First-principles data

compound, symmetry, case, method, remark, result, experiment
Ga₄Al₃P₃Sb₄, R3m, +1.6% biaxial strain in the (0001) plane, DFT (r2SCAN), -, average volume per atom 25.9 Å3/atom, -
CaZn2O3, Immm, -, hybrid DFT (HSE06), -, average volume per atom 11.6 Å3/atom, -
Rb₅AgO₂Se, P4/mmm, -, GW (G₀W₀@PBE), -, calculated band gap 2.56 eV, -
CrPd₅Te, P4/mmm, -, DFT (PBEsol), -, average DOS within approximately ±0.4 eV of the Fermi level 0.790 states/eV per atom; maximum local spin moment 3.211 μ_B, -
CoPd₂, Immm, -, DFT (PBEsol), -, cell length a 2.679 Å; lattice parameter b 3.702 Å; cell length c 8.083 Å; volumetric mass density 11.26 g cm⁻³; avg. NN distance r_NN 2.621 Å; minimum first-shell distance around Co 2.632 Å, -
MgGeAl₂In₂O₈, Cm, -, hybrid DFT (HSE06), -, average volume per atom 11.4 Å3/atom, -
SnWS4, Pmma, -, WC, "doubtful: the cells may differ in a second way, such as a distortion that only some of them made, so their differences needn't come from the stated change", average volume per atom 20.4 Å3/atom, -
wollastonite-type CaGeO₃, -, +2.4% biaxial strain in the (001) plane, DFT (PBEsol), doubtful, hole effective mass m_h* harmonically averaged over directions 5.481 m_0, -
pyrite TiO₂, -, -, DFT (PBEsol), -, hole effective mass m_h* harmonically averaged over directions 0.741 m_0; median energy of optical excitations 3.894 eV, "TiO2 (anatase, I41/amd): hole mass 0.8 m_e (298 K)"
FeZn13, C2/m, -, DFT (PBEsol), -, average DOS within approximately ±0.4 eV of the Fermi level 0.284 states/eV per atom, -
Li₄Co₃IrTe₈, R-3m, -, SevenNet-l3i5 (machine-learned potential), -, elastic constant C11 61.51 GPa; elastic constant C12 32.21 GPa; elastic constant C13 35.37 GPa; elastic constant C33 103.1 GPa; elastic constant C44 -9.25 GPa, -
BaGe₄O₉, P321, +0.8% biaxial strain in the (11-20) plane, DFT (PBEsol), -, softest optical mode frequency at q = 0 (negative if unstable) 47.84 cm⁻¹; ε_∞ (isotropic average) 3.539; long-wavelength index of refraction (isotropic average) 1.881, "unstrained BaGe4O9 (P321): refractive index 1.797 (at 589 nm, in the basal plane, polarizing microscope)"